{"compound": "ordered Mg0.5Cd0.5B2", "space_group": "Pmmm, No. 47", "method": "PBEsol", "calculated band gap [eV]": 0.0}
{"compound": "ordered In0.4Ga0.6N", "space_group": "I-4m2, No. 119", "method": "SevenNet-l3i5 (machine-learned potential)", "lowest optical phonon at the zone centre (negative if imaginary) [cm⁻¹]": 85.84}
{"compound": "AgGaSe2", "space_group": "P3m1, No. 156", "method": "MS2", "energy of formation [eV per atom]": -0.3, "measured": "AgGaSe2 (I-42d): formation enthalpy -239.4 kJ/mol (298 K, EMF)"}
{"compound": "Sc4Zn3Al", "space_group": "R-3m, No. 166", "method": "r²SCAN", "resistivity from phonons at 300 K (in the basal plane) [μΩ cm]": 26.63, "resistivity from phonons at 300 K (along c) [μΩ cm]": 26.75, "electron-phonon coupling constant λ": 0.254, "electrons' mean free path at 300 K [nm]": 6.117}
{"compound": "FeIrSi2", "space_group": "P4/mmm, No. 123", "method": "HSE06", "density of states within about 0.2 eV of the Fermi level [states/eV per atom]": 0.324, "mean Fermi velocity [10⁵ m/s]": 6.482, "shear modulus (Hill average) [GPa]": 82.30, "Young's modulus (Hill average) [GPa]": 224.1, "elastic constant C11 [GPa]": 350.2, "elastic constant C12 [GPa]": 237.2}
{"compound": "Ta5W", "space_group": "P-3m1, No. 164", "method": "SevenNet-l3i5 (machine-learned potential)", "volume [Å³ per atom]": 18}
{"compound": "Zn4La", "space_group": "I4/mmm", "method": "LDA", "volume [Å³ per atom]": 18, "measured": "Zn4La (Cmcm): volume 20.01 Å³/atom (296 K, diffraction)"}
{"compound": "ZrTa3Nb4", "space_group": "P4/mmm, No. 123", "method": "WC", "density of states within about 0.2 eV of the Fermi level [states/eV per atom]": 1.586}
{"compound": "Zr3W3Ge2Si", "space_group": "P-62m", "method": "SCAN", "density of states within about 0.2 eV of the Fermi level [states/eV per atom]": 0.986}
{"compound": "Zr2CSi", "space_group": "P6_3/mmc, No. 194", "method": "r²SCAN", "energy of formation [eV per atom]": -0.9}
{"compound": "SrCa2O3", "space_group": "P-3m1, No. 164", "method": "PET-OMat-S+D3(BJ) (machine-learned potential)", "bulk modulus [GPa]": 102}
{"compound": "BeCd5Se2Te4", "space_group": "P3m1, No. 156", "method": "PBEsol", "elastic constant C33 [GPa]": 87.36, "elastic constant C44 [GPa]": 13.21, "Poisson's ratio (Hill average)": 0.348, "longitudinal speed of sound in a polycrystal [km/s]": 3.416, "transverse speed of sound in a polycrystal [km/s]": 1.647, "elastic Debye temperature [K]": 177.3}
{"compound": "Nb3Cu", "space_group": "Pm-3n, No. 223", "method": "LDA", "density of states within about 0.2 eV of the Fermi level [states/eV per atom]": 1.341}
{"compound": "Ge3SSeTe", "space_group": "Cm, No. 8", "method": "optB88-vdW", "calculated band gap [eV]": 0.6}
{"compound": "TaTiRu3Co3", "space_group": "P4mm, No. 99", "method": "r²SCAN", "volume [Å³ per atom]": 13}
{"compound": "Sc2GeTe", "space_group": "P6_3/mmc, No. 194", "system": "+3.6% [11-20] uniaxial strain", "method": "MACE-MPA-0 (machine-learned potential)", "volume [Å³ per atom]": 24}